Within HSE06, AsMgRb (P4/nmm) is found to have a calculated direct band gap of 1.85 eV. CaMgO6Te2 (R3) was studied in PBE, where its E_form equals -1.79 eV per atom. Within r²SCAN+U, NaCoF3 (Cmcm) is found to have a largest altermagnetic band splitting of 0.01 eV, an average altermagnetic spin splitting of 0.001 eV and an energy by which the lowest altermagnetic ordering is favored over its best non-AM competitor of 0.0 meV per magnetic atom. Se3Sn2Tl2 (C2/c) was studied in r²SCAN+rVV10, where its volume per atom equals 29.6 Å^3/atom. Within r2SCAN, Au2BiI (P3m1) is found to have a crystallographic density Dx of 9.69 g/cm³, a decomposition energy (negative if stable) of 207 meV atom⁻¹, a cohesive energy of 2.57 eV per atom and a DOS at EF of 0.60 per eV per atom. Re2FeCoSi2 (Ama2) was studied in r2SCAN, where its bulk modulus equals 324 GPa. K2Se3Sn (P-1) was studied in HSE06, where its E_form equals -0.99 eV per atom. Within r2SCAN, AuCd2 (Fm-3m) is found to have a volume per atom of 22.9 Å^3/atom. Br3SrTl (Pnma) was studied in r²SCAN+rVV10, where its net spin moment equals 0.00 μ_B/atom. Ba5Cr2FeO8 (Pmmm) was studied in r²SCAN+U, where its calculated direct band gap equals 0.93 eV. Within HSE06, Mo2O11Pa2 (Pmm2) is found to have a calculated direct band gap of 3.12 eV. Within r²SCAN+rVV10, Co3TeO6 (R3) is found to have an exchange splitting of the conduction band minimum of 0.21 eV. Ti3Si (Pm-3n) was studied in PBE, where its calculated energy band gap equals 0.00 eV. GaAlP2 (Pmc21) was studied in r²SCANh, where its E_form equals -0.65 eV per atom. Within r2SCAN, CsF2Na (Pna21) is found to have a net spin moment of 0.00 μ_B/atom. Ag4CaSnTe4 (P2/m) was studied in HSEsol, where its calculated direct band gap equals 1.48 eV, its crystallographic density Dx equals 6.86 g/cm³ and its decomposition energy (negative if stable) equals 5 meV atom⁻¹. Within r²SCAN+rVV10, AsAuNaTl (Ama2) (without spin polarization) is found to have a shear modulus μ of 4 GPa and an elastic modulus (E) of 10 GPa. Within PBEsol+DMFT at 600 K, paramagnetic, CrO (P42/mmc) (double counting: following, kelvin: 600) is found to have a calculated energy gap of the paramagnetic state from dynamical mean-field theory of 1.3 eV, a largest screened local moment along one axis from paramagnetic DMFT of 3.8 μ_B and a largest instantaneous local magnetic moment along one axis from DMFT of 3.87 μ_B. Within optB86b-vdW, CuPa2 (R-3m) is found to have an E_form of 0.16 eV per atom. AlRbS2 (I-4) was studied in r²SCAN+rVV10, where its volume per atom equals 25.3 Å^3/atom. Within r²SCAN+U, with Eu²⁺ and U = 5 eV, EuS2Sr (R-3m) is found to have a lowest empty 4f level in r2SCAN+U of 11.2 eV and a highest filled 4f level in r2SCAN+U of 0.9 eV. Within r2SCAN, FeH6V2 (Fm-3m) is found to have a crystallographic density Dx of 4.69 g/cm³, a cohesive energy of 3.18 eV per atom and a DOS at EF of 0.44 per eV per atom. Within r2SCAN, cubic spinel CdIn2O4 (without spin polarization) is found to have a volume per atom of 13.9 Å^3/atom. Measurements on CdIn2O4 (Fd-3m) find a volume of 13.75 Å³/atom (diffraction). γ-CsPbI3 (Pnma) was studied in PBE, where its volume per atom equals 48.5 Å^3/atom. In the lab, CsPbI3 (Pnma) shows a volume of 44.39 Å³/atom (293 K, diffraction).